Computed values

* K2TeBr6 (P21/c), I substituting for Br (site 2 of 3), 1 in 24: DFT (PBEsol) substitution energy 0.36 eV
* Cu2ZnSiO4 (C2/m): SevenNet-0+D3(BJ) (machine-learned potential) heat of formation -1.49 eV atom⁻¹
* Pb2O3, thin (001)-oriented layer, roughly 9 Å in thickness, outermost Pb sites occupied by Sn: DFT (PBEsol) mean NN distance 2.149 Å, thickness between the outermost atoms 7.463 Å, d_NN between a substituted site and the rest of the film 2.118 Å
* Ni3CuAl4 (Pmmm), neutral Ni-on-Cu antisite (NiCu), 32-atom supercell: DFT (PBEsol) DOS within ~0.4 eV of E_F 0.360 states/eV per atom
* SrSn4 (Cmcm), (110) surface, 4.6 Å film: hybrid DFT (HSE06) (remark: doubtful) work function Φ 3.50 eV
* Sb4Te3 (C2/m): rev-vdW-DF2 V/N 32.2 Å³/atom; vs experimental value: Sb4Te3 (R-3m): volume 31.50 Å³/atom (293 K, diffraction)
* (010)-oriented YbBr2 surface (Pnnm), 6.8 Å thin film: DFT (r2SCAN) (remark: 4f levels left out) calculated band gap 5.20 eV
* MgZn5SeTe5 (P3m1): hybrid DFT (HSE06) calculated widest gap in the density of states around E_F 2.366 eV, calculated E_LUMO − E_HOMO 2.366 eV
* Mg3Cd2Zn3S8 (Pm), neutral Zn vacancy (VZn) (site 2 of 3), 32-atom supercell, referenced to the pure elements: hybrid DFT (HSE06) (remark: doubtful: it includes the strain energy of another functional's geometry) E_form 3.80 eV
* Mg3Nb6O11 (P-3m1): hybrid DFT (HSE06) calculated widest gap in the density of states around E_F 1.251 eV, calculated E_LUMO − E_HOMO 1.251 eV
* Cs4RuO4, thin (010)-oriented layer, around 13 Å in thickness, indices relative to the ordered structure's axes: AM05 electron affinity 2.21 eV
* Sr3GeO (Imma): r²SCAN+rVV10 calculated widest gap in the density of states around E_F 0.403 eV, calculated E_LUMO − E_HOMO 0.403 eV
* Sr2AlNbO6 (Fm-3m), Ru dopant on an Al site (RuAl), 1 out of 4: DFT (r2SCAN) substitution energy 6.39 eV
* (100)-oriented RhCoP surface (P4/nmm), 3.5 Å thin film: r²SCAN+rVV10 E_surf 2.21 J m⁻²
* Rb2NaScBr6 (I4/m), neutral H in an interstitial position (H_i), 30-atom supercell: r²SCAN+rVV10 total spin moment m_s of the cell 1 μB, largest single-site spin moment (m_max) 0.736 μB
* Mo2VS3Se3 (Cm), nanosheet, 1 layer thick: rev-vdW-DF2 DOS within ~0.2 eV of E_F 0.517 states/eV per atom
* Ti6InSb2 (P-62m): DFT (r2SCAN) heat of formation -0.35 eV atom⁻¹
* ScZr9In2 (P4/mmm), Cd dopant on an In site (CdIn), 1 out of 8: DFT (PBEsol) substitution energy 0.62 eV
* Ge3Se2Te (P21/m), S dopant on a Te site (STe), 1 out of 8: DFT (PBEsol) substitution energy -0.33 eV
* Cs2UO4 (I4/mmm), (100) surface, 4.4 Å film: hybrid DFT (HSE06) mean NN distance 2.288 Å, vertical distance between the film's topmost and bottommost nuclei 2.651 Å, minimum distance between any two atoms 1.884 Å
* GaAlBP3 (Cm), neutral Li in an interstitial position (Li_i), 36-atom supercell: DFT (r2SCAN) largest host-atom relaxation distance 0.145 Å
* NbMoSi (Pnma), neutral Si vacancy, 24-atom cell: mBEEF DOS within ~0.4 eV of E_F 0.638 states/eV per atom
* (100)-oriented VSiSb surface (P4/nmm), 8.8 Å thin film: DFT (PBEsol) DOS within ~0.2 eV of E_F 0.655 states/eV per atom, spin polarization near E_F -10.17 %, largest single-site spin moment (m_max) 0.968 μB
* Ba2CdB2O6, thin (100)-oriented layer, roughly 8 Å in thickness, outermost Ba sites occupied by Pb: DFT (r2SCAN) ionization potential 5.67 eV